Simulation summary

DFT-r2SCAN run on Y4Ge in P21/c (remark: the magnetic order is undecided) finished: site magnetic moment (max.) = 0.40 Bohr magnetons, saturation magnetic polarisation J_s = 0.14 T, spin polarization ratio at the Fermi energy (absolute value) = 5 %
DFT-PBEsol run on V3Zn3C in Fd-3m finished: cell volume per atom = 12.0 Å³ per atom
r2SCAN+rVV10 run on Ga4SnSb2Se in I-42m, no. 121 finished: crystal density = 5.44 g/cm^3, energy relative to competing phases = 47 meV/atom, cohesion energy = 3.21 eV/atom
DFT-r2SCAN run on KAl2SbO6 in Pna2_1, no. 33 finished: cell volume per atom = 12.7 Å³ per atom
DFT-r2SCAN run on Hf-Nb-Ni compound HfNbNi2 in Pm, no. 6 finished: heat of formation = -0.32 eV/atom
DFT-PBEsol run on ZrNb2N2 in P63/mmc, (10-12) surface finished: surface energy = 2.42 J m⁻²
DFT-r2SCAN run on GeRu2O6 in P2_1/c, no. 14 finished: magnetization M = 0.00 μB per atom
DFT-r2SCAN run on CuGe2O5 in C2/m, no. 12 finished: cell volume per atom = 9.7 Å³ per atom
DFT-r2SCAN run on Fe-Rh-Al compound Fe3RhAl4 in I4/mmm, no. 139, (101) face finished: surface energy = 1.87 J m⁻²
DFT-r2SCAN run on MnCoP2 (manganese cobalt phosphide) in Pmc2_1, no. 26 finished: G-modulus = 127 GPa, E = 302 GPa
DFT-PBEsol run on Li5Ba4B30 (lithium barium boride) in P4/m, no. 83 finished: calculated band gap = 0.00 eV
DFT-r2SCAN run on BaSiAs2S6 in P2_1, no. 4, spin polarisation off finished: heat of formation = -0.81 eV/atom
DFT-r2SCAN run on VCoSi (vanadium cobalt silicide) in Pnma, no. 62 finished: cell volume per atom = 11.9 Å³ per atom [observed: volume = 12.23 Å³/atom (293 K, diffraction)]
DFT-r2SCAN run on Fe-Al compound Fe7Al in R-3m, no. 166 finished: site magnetic moment (max.) = 2.80 Bohr magnetons, saturation magnetic polarisation J_s = 2.20 T, spin polarization ratio at the Fermi energy (absolute value) = 41 %, energy of the lowest non-ferromagnetic order relative to the ferromagnetic state = 144 meV per magnetic atom
DFT-HSE06 run on GeTc2O6 in P4_2/mnm, no. 136 finished: calculated min. direct gap = 2.49 eV, crystal density = 6.47 g/cm^3, energy relative to competing phases = 9 meV/atom
r2SCAN+U+rVV10 run on BiCuNi2O6 (bismuth copper nickel oxide) in P-1, no. 2 finished: cell volume per atom = 10.3 Å³ per atom